Computed values

orthorhombic MnB12C2 in Imma, orthorhombic
functional: PBE
volume: 7 Å³ per atom

orthorhombic Nb2O5 in Pmmn, orthorhombic
functional: PBE
volume: 14 Å³ per atom
experiment: Nb2O5 (C2/c): volume 11.91 Å³/atom (diffraction)

spinel Sc2CdS4
functional: optB88-vdW
volume: 23 Å³ per atom

tetragonal ScCu2 in I4/mmm, tetragonal, under 5 GPa pressure
functional: PET-OMat-S (machine-learned potential)
volume: 14 Å³ per atom

orthorhombic ReB4 in Immm, orthorhombic, (010) biaxial strain, ε = +1.5%
functional: PBE
volume: 9 Å³ per atom

wurtzite CuCl in P63mc, hexagonal
functional: PBEsol
volume: 19 Å³ per atom
experiment: volume 21.25 Å³/atom (diffraction)

hexagonal ScWC2 in P63/mmc, hexagonal
functional: PBEsol
volume: 11 Å³ per atom

cubic Laves phase LaAl2 in Fd-3m, cubic
functional: PET-MAD-S 1.6 (machine-learned potential)
volume: 23 Å³ per atom

rocksalt CsH in Fm-3m, cubic
functional: PBE
volume: 33 Å³ per atom
experiment: volume 32.40 Å³/atom (diffraction)

tetragonal CdAlGaTe4 in I-4, tetragonal
functional: PET-MAD-S 1.6 (machine-learned potential)
volume: 33 Å³ per atom

wurtzite AlN in P63mc
functional: PET-MAD-S 1.6 (machine-learned potential)
volume: 10 Å³ per atom
experiment: volume 10.43 Å³/atom (diffraction)

trigonal MgBe2P2 in P-3m1, trigonal
functional: PBEsol
volume: 14 Å³ per atom

BiGaSe2Te in R3m
functional: PET-MAD-S 1.6+D3(BJ) (machine-learned potential)
volume: 27 Å³ per atom

α-SrSi2
functional: PET-OMat-S (machine-learned potential)
volume: 24 Å³ per atom
experiment: volume 23.04 Å³/atom (diffraction)

trigonal PbTi2SiO8 in P3m1, trigonal, under 4 GPa pressure
functional: PET-OMAD-S (machine-learned potential)
volume: 23 Å³ per atom

TaNiSi2 in Pmn21
functional: AM05
volume: 13 Å³ per atom

spinel ZnIn2O4
functional: PBEsol
volume: 13 Å³ per atom

CdSb-type ZnAs, under uniaxial strain of +2.4% in the [010] direction
functional: PBE
volume: 20 Å³ per atom
experiment: unstrained ZnAs (Pbca): volume 19.49 Å³/atom (300 K, diffraction)

cubic Ba2YNbO6 in Fm-3m, cubic
functional: LDA
volume: 15 Å³ per atom
experiment: volume 14.99 Å³/atom (diffraction)

cubic ZrN
functional: r2SCAN
volume: 12 Å³ per atom
experiment: volume 11.99 Å³/atom (diffraction)

tetragonal Sb2RuCoO6 in P4mm, tetragonal, under 2 GPa pressure
functional: LDA
remark: doubtful: it relaxed to a cell whose proportions differ from the given one's by over 8%
volume: 11 Å³ per atom

InGaP2 in R-3m
functional: PBE
volume: 19 Å³ per atom

half-Heusler MnNiSb
functional: SevenNet-l3i5 (machine-learned potential)
volume: 17 Å³ per atom
experiment: volume 17.29 Å³/atom (diffraction)

orthorhombic GeTi2VO8 in Cmm2, orthorhombic
functional: PET-OMat-S (machine-learned potential)
volume: 10 Å³ per atom

orthorhombic CsPrV2O7 in Pmc21, orthorhombic
functional: PBE+U
volume: 14 Å³ per atom

Zr2Al in I4/mcm, +1% biaxial strain in the (001) plane
functional: PBEsol
volume: 20 Å³ per atom

Mo2SeTe3 in P-3m1, P-3m1 order with 20% unlike pairs
functional: LDA
volume: 23 Å³ per atom

orthorhombic ordered WS0.5Se1.5 in Pmn21, orthorhombic
functional: PBE+D3(BJ)
volume: 19 Å³ per atom

cubic ScPtCu4 in F-43m, cubic
functional: LDA
volume: 13 Å³ per atom

monoclinic Sc3In2Al3N8 in C2/m, monoclinic
functional: PET-OMat-S (machine-learned potential)
volume: 11 Å³ per atom

trigonal HgZnSTe in P3m1, trigonal
functional: Stillinger-Weber (force field)
volume: 27 Å³ per atom

cubic CuMg in Pm-3m, cubic
functional: PBEsol
volume: 15 Å³ per atom